Calculated properties

When MgZnSn2O6 (space group Cm) is calculated with HSE06@PBE, the calculated band gap is 3.35 eV. We ran Stillinger-Weber (force field) on Zn4S3Se (space group P3m1) (+1.5% biaxial strain in the (0001) plane) and found that its volume is 20.9 Å³ per atom. We ran DFT (PBEsol) on magnesium antimonide (space group Pn-3m) and found that its volume is 28.7 Å³ per atom. In experiments on Mg3Sb2 (P-3m1), the volume is 26.18 Å³/atom (diffraction). We ran DFT (PBEsol) on W2RuFe3 (space group Ama2) and found that its lattice constant a is 7.728 Å, its lattice constant b is 8.154 Å, its lattice constant c is 4.757 Å, its density is 14.10 g/cm³, its mean distance to the nearest neighbour is 2.449 Å and its shortest distance from W to its first shell of neighbours is 2.715 Å.